Simulation summary

At the DFT (PBEsol) level, beta-Si3N4 (P63/m) shows a lowest optical phonon at the zone centre (negative if imaginary) of 173.9 cm⁻¹, a mean lattice thermal conductivity at 300 K of 155.1 W/(m K), a lattice thermal conductivity across the c axis at 300 K of 104.9 W/(m K), a lattice thermal conductivity along the c axis at 300 K of 255.6 W/(m K) and a mean lattice thermal conductivity at 300 K with a single isotope of each element of 161.8 W/(m K). Measurements on it find a thermal conductivity of 29 W/(m K) (ceramic, hot-pressed sintered body), a thermal conductivity of 69 W/(m K) (in the basal plane, 300 K) and a thermal conductivity of 180 W/(m K) (β, along c, from thermal diffusivity).
According to optPBE-vdW, the Pt-Au-Cu compound Pt2AuCu3 (P4/mmm) has a volume of 14.4 Å³/atom.